Computed values

compound; space group; system; method; remark; result; measured
In2AsSe; No. 123; -; r2SCAN; -; "theoretical density 6.71 g/cm³; energy above the convex hull of competing phases 122 meV per atom; E_coh 2.96 eV per atom; total DOS at the Fermi energy 0.22 per eV per atom"; -
OsNb15N16; No. 42; -; r2SCAN; -; magnetic moment 0.0 μB/atom; -
Co28Al; No. 217; dilute Au impurity; r2SCAN; -; "Au solution energy E_sol 0.30 eV; Au dissolution enthalpy under solute-saturated conditions 0.30 eV; change in supercell volume due to one Au atom 3.8 Å3"; -
Ga2SiS; I-42d; (110) surface; the study of adsorption in HSE06+D4 (starting from r2SCAN's structures); -; CO adsorption energy (HSE06+D4) -0.41 eV; -
BaAl2Te2Se2; No. 66; (0 1 0) slab; r2SCAN+rVV10; -; surface energy per unit area 0.4 J m-2; -
HgCN2; P21/c; -; r2SCAN+rVV10; -; "theoretical density 6.63 g/cm³; energy above the convex hull of competing phases 437 meV per atom; E_coh 4.09 eV per atom"; -
TiVO4; No. 13; -; r2SCAN+U; -; average volume per atom 10 Å3/atom; -
DyNiGa5; No. 123; -; r2SCAN; -; average volume per atom 17 Å3/atom; -
sulphotsumoite (Bi3Te2S); -; point defect Mg_i; a hydrogen-like model (on r2SCAN+rVV10's band mass); a hydrogen-like estimate; "EC − ED 0.00 eV; ionisation energy of the defect's deepest level with respect to the closer band edge 0.00 eV"; -
HfRuP; No. 189; (10-11) slab; RPA, on RPBE's structures; -; ΔE_ads of CO at the RPA level -2.89 eV; -
ZrTi2O6; No. 1; neutral point defect V_Ti; r2SCAN; -; net moment change per monovacancy (ΔM_vac) 2 μ_B; -
La2Co3; No. 64; -; r2SCAN; -; average volume per atom 20 Å3/atom; volume 19.59 Å³/atom (diffraction)
TiV2O4; Fd-3m; (331) surface, on: anion; r2SCAN+U; -; energy of adsorption Ead of H bound to an anion -0.22 eV; -
TbFe2B2; No. 139; -; r2SCAN; -; average volume per atom 12 Å3/atom; -
ScHf3N; No. 31; -; a learned potential, on slabs that it relaxed and DFT didn't; -; "⟨γ⟩_Wulff (MLIP-relaxed slabs, not DFT-relaxed) 2.08 J m-2; fractional contribution of the dominant facet family to the Wulff surface area, using MLFF-relaxed rather than DFT-relaxed slabs 38 %; Wulff shape flatness (MLIP-relaxed slabs, no DFT relaxation) 1.095; equilibrium crystal shape (ECS) elongation from MLFF-relaxed slabs without DFT relaxation 1.05; sphericity of the equilibrium crystal shape from slabs relaxed with a machine-learning potential rather than DFT 0.96"; -
La2SiAs; No. 63; (0 1 0) slab, sites: 1; RPA, on RPBE's structures; -; RPA adsorption energy of H -0.44 eV; -
PtAu; No. 129; -; r2SCAN; -; K0 203 GPa; -
Nb2PdTe6; No. 12; -; vdW-DF3-opt2; -; "theoretical density 7.52 g/cm³; energy above the convex hull of competing phases 30 meV per atom; total DOS at the Fermi energy 0.44 per eV per atom"; -
ZnInGaO4; R3m; Cr on Ga's site; the study of a defect (r2SCAN, along one configuration coordinate); -; "FWHM of the defect emission band at 300 K 0.65 eV; Huang–Rhys parameter S of the defect center 14.4"; -
La2Zn5Al; No. 38; (1 0 0) slab; PBEsol; -; surface energy per unit area 1.2 J m-2; -
In5SnSb3Te; No. 1; -; the study of doping limits (r2SCAN+rVV10, against HSE06's band edges); -; "n-type doping limit (E_CBM − EF) -0.201 eV; p-type Fermi-level pinning energy above the valence-band maximum 0.21 eV"; -
YRu2P2; No. 139; -; r2SCAN; -; K0 171 GPa; -
CuCd2InS4; No. 31; neutral point defect V_Cu, Cu-rich; r2SCAN; -; ΔEf 0.9 eV; -
cesium metazirconate; No. 63; -; QSGW with the vertex; -; "vertex-corrected QSGW band gap 7.26 eV; vertex-corrected QSGW direct band gap 7.28 eV"; -